Crystal & Symmetry & System & experimental value & Method & V/N [A^3/atom] \\
\hline
chalcopyrite copper gallium diselenide & - & biaxially strained by -0.75% in the (001) plane & unstrained CuGaSe2 (I-42d): volume 21.76 Å³/atom (293 K, diffraction) & PET-OMat-S (machine-learned potential) & 22.5 \\
PtHfSe$_{2}$Te$_{2}$ & P2/m & - & - & MACE-MPA-0 (machine-learned potential) & 27.7 \\
ordered In$_{0.75}$Ga$_{0.25}$N & Pm & - & - & CHGNet 0.3.0 (machine-learned potential) & 14.9 \\
TiGe & F$\bar{4}$3m & - & - & r2SCAN & 24.7 \\